In4Al2P3Sb2As (space group R3, no. 146) | hybrid DFT (HSE06) | formation enthalpy: -0.29 eV/atom
Na2VS2F (space group C2/m, no. 12), external pressure of 8 GPa | hybrid DFT (HSE06) (remark: doubtful: it relaxed to a cell whose proportions differ from the given one's by over 8%) | total magnetic moment per atom: 0.00 μB per atom
C12H11Cl3CoN6 (space group P-1, no. 2) | r2SCAN+D3(BJ) | unit cell dimension b: 9.670 angstrom | lattice parameter c: 12.37 angstrom | theoretical density: 1.746 g cm⁻³ | mean distance to the closest neighbouring atom: 1.250 angstrom | smallest first-neighbour distance of chlorine: 2.024 angstrom | longest Cl–X distance (X = first-shell neighbor): 2.547 angstrom [measured: a = 6.717, b = 9.674, c = 12.513 Å (single crystal, 100 K, single-crystal X-ray diffraction, on the paper's own axes)]
NbO2 (space group Fm-3m, no. 225) | mBEEF | DOS near EF (about ±0.2 eV): 1.172 states/eV per atom | average vF: 1.811 10⁵ m/s | energy relative to the I41/a phase: 330.3 meV/atom
ZnAs2Te (space group R3m, no. 160), biaxially strained by -0.5% in the (0001) plane | r2SCAN+D3(BJ) (remark: doubtful) | electron band mass: 0.34 m0
MgPd4Pt4 (space group I4/mmm, no. 139), constrained to the MgPd4Au4 lattice | DFT (PBEsol) | DOS near EF (about ±0.2 eV): 1.308 states/eV per atom
In6BP2Sb5 (space group R3m, no. 160) | PET-MAD-S 1.6 (machine-learned potential) | lowest zone-centre optic mode frequency (negative when imaginary): -117.2 cm-1
Ti4C2AsSe (space group P-6m2) | GAM | computed band gap: 0.00 eV
Pt16BiSb (space group C2/m, no. 12) | PET-OMat-S (machine-learned potential) | formation enthalpy: -0.05 eV/atom
BaCuPS4 (space group I-4, no. 82), biaxially strained by +3% in the (001) plane | DFT (r2SCAN) | computed band gap: 2.33 eV
Hf2GeSiO8 (space group P-4m2), +1.5% biaxial strain in the (001) plane, other dimensions held | mBJ | electron band mass: 0.70 m0
Sb2Te3, free-standing 2D crystal | PBEsol+D3 | EA: 4.25 eV
La4Ag2PbGa (space group R-3m, no. 166), +1.2% [11-20] uniaxial strain | DFT (PBEsol) | DOS near EF (about ±0.2 eV): 0.979 states/eV per atom | energy relative to the unstrained structure: 0.423 meV/atom | uniaxial stress σ (positive in tension): 0.417 GPa
rutile SnO2 (space group P42/mnm), -1.5% biaxial strain in the (100) plane | rigid-ion Morse (force field) | atomic volume: 11.8 Å^3/atom [measured: unstrained SnO2 (P42/mnm): volume 11.92 Å³/atom (diffraction)]
W4Mo3 (space group I4/mmm, no. 139), +1% [110] uniaxial strain | DFT (PBEsol) (remark: doubtful) | DOS near EF (about ±0.2 eV): 0.490 states/eV per atom
TiFeRhGe (space group F-43m, no. 216), constrained to the MnFeRhGe lattice | MACE-MPA-0 (machine-learned potential) | GH: 69.40 GPa | E_Hill: 190.9 GPa | elastic stiffness c11: 312.2 GPa | elastic stiffness c12: 226.5 GPa | elastic stiffness c44: 95.82 GPa | Poisson's ratio (Hill): 0.375